Experiment gives bulk AlP (F-43m) a band gap of 2.45 eV (300 K). With HSE06@PBE, we obtain for the (110) surface plane of zinc-blende AlP (17.5 Å thick film) a calculated band gap of 1.9 eV.
Calculations on In2PAs (R3m) with PBE yield a calculated band gap of 0.0 eV.
In experiments on In3AlP4 (alloy, P63mc), the band gap is 2.05 eV (nanostructure, 300 K, cathodoluminescence). Calculations on In3AlP4 (Amm2) with GW (G₀W₀@PBE) yield a calculated band gap of 1.8 eV.
Measurements on WSSe (P3m1) find an optical gap of 1.89 eV (film, 1 layer, 4 K, reflectance contrast and photoluminescence). Calculations on a nanosheet of WSSe (Cm, #8) (thickness 1 layer) with HSE06@PBE yield a calculated band gap of 2.3 eV.
Calculations on the (010) surface plane of NiCu2 (Immm, #71) (7.0 Å thick film) with r2SCAN yield a calculated band gap of 0.0 eV.
Calculations on the (010) surface plane of ScCu2AlO4 (C2/m, #12) (7.6 Å thick film) with PBEsol yield a calculated band gap of 1.9 eV.
Calculations on the (100) surface of Co2NiSi6 (Immm) (7.6 Å film) with PBEsol yield a calculated band gap of 0.0 eV.
Experimentally, bulk AlN (adamantine, P63mc) has a band gap of 6.2 eV (300 K). With HSE06@PBE, we obtain for the (10-10) surface plane of AlN (8.1 Å thick film) a calculated band gap of 3.7 eV.
When bulk CdZnSe2 (alloy, F-43m) is measured, the band gap is 2.1 eV (experimental value quoted from Adachi's 2009 compilation). Calculations on the (11-20) surface plane of CdZnSe2 (P3m1, #156) (8.1 Å thick film) with r2SCAN+D4 yield a calculated band gap of 2.3 eV.
Calculations on the (100) surface plane of InGa2P3 (I-4m2, #119) (5.9 Å thick film) with PBEsol yield a calculated band gap of 0.2 eV.
With LDA, we obtain for ZnAg3 (P63/mmc, #194) a calculated band gap of 0.0 eV.
With HSE06@PBE, we obtain for the (100) surface of GeSiO4 (P21) (13.2 Å film) a calculated band gap of 2.9 eV.
With HSE06@PBE, we obtain for the (0001) surface plane of β-Ge3N4 (4.6 Å thick film) a calculated band gap of 1.4 eV.
Calculations on In4Al4As3PSb4 (R3m, #160) with r2SCAN yield a calculated band gap of 0.3 eV.
As measured, MgTa2O6 (P42/mnm) has an optical gap of 4.28 eV (at an unstated temperature, from the absorption edge in transmission, on a single crystal). With HSE06@PBE, we obtain for trirutile-type MgTa2O6 a calculated band gap of 4.7 eV.
In the lab, bulk TeO2 (amorphous) shows an optical gap of 3.44 eV. With PBEsol, we obtain for the (010) surface plane of TeO2 (P212121, #19) (4.9 Å thick film) a calculated band gap of 3.0 eV.
As measured, Mo3Re (Pm-3n) has a band gap of 0 eV (A15, a metal, no gap). With rSCAN, we obtain for Mo3Re (Pm-3n, #223) a calculated band gap of 0.0 eV.
Experimentally, SiO2 (quartz, P3121) has a band gap of 9.0 eV (approximate). Calculations on α-cristobalite SiO2 with HSE06 yield a calculated band gap of 7.2 eV.
Calculations on the (001) surface plane of rutile-type CaBr2 (6.6 Å thick film) with PBEsol+D3 yield a calculated band gap of 4.1 eV.
In experiments on bulk HfAl3 (I4/mmm), the band gap is 0 eV (metallic, no gap). With r2SCAN, we obtain for the (111) surface plane of L12 HfAl3 (Pm-3m, #221) (11.7 Å thick film) a calculated band gap of 0.0 eV.
Calculations on the (110) surface of CoPd2Ni (Pmmm) (8.5 Å film) with LDA yield a calculated band gap of 0.0 eV.
With PBEsol, we obtain for the (11-20) surface of Ga2NP (P3m1) (3.5 Å film) a calculated band gap of 2.2 eV.
Experimentally, bulk BiPO4 (phase not stated) has a band gap of 3.7 eV. With HSE06@PBE, we obtain for the (001) surface plane of BiPO4 (Cmcm, #63) (10.8 Å thick film) a calculated band gap of 5.4 eV.
With PBE, we obtain for Mn3FeRu2As3 (Amm2, #38) a calculated band gap of 0.0 eV.